| formula | space group | case | functional | result | lab value |
|---|---|---|---|---|---|
| PbCdSn2Sb4 | I-4 | +1.6% biaxial strain in the (001) plane | PBEsol | electronic density of states near the Fermi level (within about 0.2 eV) 0.419 states/eV per atom; total energy per atom referenced to zero strain 1.510 meV atom⁻¹; mean in-plane stress σ_∥ (positive = tensile) 0.400 GPa | - |
| ZrZn2Sb | I-4m2 | - | PBEsol+SOC | electronic density of states near the Fermi level (within about 0.2 eV) 0.379 states/eV per atom; ⟨v_F⟩ 5.064 10⁵ m/s | - |
| ZrTi2S3Se3 | P3m1 | - | rVV10 | electronic density of states near the Fermi level (within about 0.2 eV) 0.271 states/eV per atom; G_VRH 23.56 GPa; E_Hill 58.59 GPa; C11 111.7 GPa; C12 24.87 GPa; C13 14.48 GPa | - |
| Ti2NbAl2 | Amm2 | on the lattice of Ti2VAl2 | AM05 | electronic density of states near the Fermi level (within about 0.2 eV) 0.861 states/eV per atom | - |
| Pt4Pb | I4/m | - | vdW-DF-cx | electronic density of states near the Fermi level (within about 0.2 eV) 0.866 states/eV per atom | - |
| Nb2CrMn | Fm-3m | +2% uniaxial strain along [001] | HSE06 | electronic density of states near the Fermi level (within about 0.2 eV) 0.697 states/eV per atom; ⟨v_F⟩ 4.826 10⁵ m/s; total energy per atom referenced to zero strain 6.274 meV atom⁻¹; σ (uniaxial, tension positive) 7.328 GPa | - |
| Heusler MnCo2Ge | - | -1.5% biaxial strain in the (001) plane | LDA | electronic density of states near the Fermi level (within about 0.2 eV) 0.379 states/eV per atom; ⟨v_F⟩ 4.397 10⁵ m/s; spin polarization near the Fermi level 66.93 %; largest single-site spin moment (m_max) 2.862 μB | unstrained MnCo2Ge (Fm-3m): ordered moment 3.25 μB (for Mn, XMCD) |
| Ti3Te2 | I4/mmm | on the lattice of Hf3Te2 | LDA | electronic density of states near the Fermi level (within about 0.2 eV) 1.006 states/eV per atom | - |
| VMoSi3Ge | Cm | +4.5% biaxial strain in the (100) plane | PBEsol | electronic density of states near the Fermi level (within about 0.2 eV) 0.383 states/eV per atom; total energy per atom referenced to zero strain 63.35 meV atom⁻¹; mean in-plane stress σ_∥ (positive = tensile) 15.58 GPa | - |
| Hf2Ge | I4/mcm | - | r2SCAN+rVV10+SOC | electronic density of states near the Fermi level (within about 0.2 eV) 0.365 states/eV per atom | - |
| FeCo4Ge3 | P4/mmm | - | HSE12s | electronic density of states near the Fermi level (within about 0.2 eV) 0.339 states/eV per atom; spin polarization near the Fermi level -19.55 %; largest single-site spin moment (m_max) 3.580 μB | - |
| SrCuSn | P63/mmc | on the lattice of SrCuGe | LDA | electronic density of states near the Fermi level (within about 0.2 eV) 0.663 states/eV per atom | - |
| Cd5Cu | P-3m1 | on the lattice of Ag5Cu | optPBE-vdW | electronic density of states near the Fermi level (within about 0.2 eV) 0.269 states/eV per atom | - |
| GeSiC | P3m1 | -2% uniaxial strain along [0001] | LDA | electronic density of states near the Fermi level (within about 0.2 eV) 0.183 states/eV per atom | - |
| TaAlSi | P3212 | - | PBEsol | electronic density of states near the Fermi level (within about 0.2 eV) 0.459 states/eV per atom | - |
| ScTaP2 | R-3m | on the lattice of ScZrP2 | LAK | electronic density of states near the Fermi level (within about 0.2 eV) 0.400 states/eV per atom; ⟨v_F⟩ 5.098 10⁵ m/s | - |
| HfGe3Zr4N2 | Fmmm | - | rev-vdW-DF2 | electronic density of states near the Fermi level (within about 0.2 eV) 0.686 states/eV per atom | - |
| Al2PtPd | P4/mmm | - | HSE06 | electronic density of states near the Fermi level (within about 0.2 eV) 0.260 states/eV per atom; ⟨v_F⟩ 12.07 10⁵ m/s | - |
| V4GaSi | P4/mmm | - | HSE06 | electronic density of states near the Fermi level (within about 0.2 eV) 0.389 states/eV per atom; G_VRH 95.03 GPa; E_Hill 245.3 GPa; C11 289.5 GPa; C12 175.4 GPa; C13 122.0 GPa | - |
| LaCd2SnGe | I4mm | on the lattice of LaAg2SnGe | AM05 | electronic density of states near the Fermi level (within about 0.2 eV) 0.399 states/eV per atom | - |
| Rh3Al5 | Cmm2 | - | SOGGA | electronic density of states near the Fermi level (within about 0.2 eV) 0.429 states/eV per atom | - |
| Sc3RuAg2 | P4/mmm | - | r2SCAN | electronic density of states near the Fermi level (within about 0.2 eV) 0.613 states/eV per atom; Drude plasma energy ħω_p averaged over directions 4.896 eV; ħω_p,ab 4.641 eV; ω_p ∥ c 5.369 eV; ρ_0λ averaged over transport directions 11.50 10⁻¹⁶ Ω m²; resistivity–mean free path product in the basal plane 12.89 10⁻¹⁶ Ω m² | - |
| LaRhAs | P6_3/mmc | - | HSE06 | electronic density of states near the Fermi level (within about 0.2 eV) 0.795 states/eV per atom | - |
| WPd2 | Immm | +2% biaxial strain in the (001) plane | r2SCAN | electronic density of states near the Fermi level (within about 0.2 eV) 0.551 states/eV per atom; ⟨v_F⟩ 5.317 10⁵ m/s; total energy per atom referenced to zero strain 17.91 meV atom⁻¹; mean in-plane stress σ_∥ (positive = tensile) 9.301 GPa | - |
| Ru2Si3 (ruthenium sesquisilicide) | I4/mmm | on the lattice of Ru2Al3 | rev-vdW-DF2 | electronic density of states near the Fermi level (within about 0.2 eV) 0.912 states/eV per atom | - |
| C15 TaV2 | Fd-3m | - | HSE06 | electronic density of states near the Fermi level (within about 0.2 eV) 1.312 states/eV per atom | - |
| AlSH | P-6m2 | - | r2SCAN | electronic density of states near the Fermi level (within about 0.2 eV) 0.131 states/eV per atom | - |
| Y2Ir2Cu | Immm | - | HSE06 | electronic density of states near the Fermi level (within about 0.2 eV) 0.417 states/eV per atom | - |
| LaZrCo2Si2 | P-3m1 | -1% biaxial strain in the (0001) plane | OFR2 | electronic density of states near the Fermi level (within about 0.2 eV) 0.783 states/eV per atom | - |
| LaAgSn | F-43m | - | r2SCAN | electronic density of states near the Fermi level (within about 0.2 eV) 0.091 states/eV per atom; G_VRH 29.10 GPa; E_Hill 76.14 GPa; C11 111.7 GPa; C12 43.36 GPa; C44 26.15 GPa | - |
| SnPb3C2Ge2 | Pmm2 | - | LDA | electronic density of states near the Fermi level (within about 0.2 eV) 0.262 states/eV per atom | - |
| LiO (lithium peroxide) | P4_2/mmc | - | WC | electronic density of states near the Fermi level (within about 0.2 eV) 0.420 states/eV per atom | - |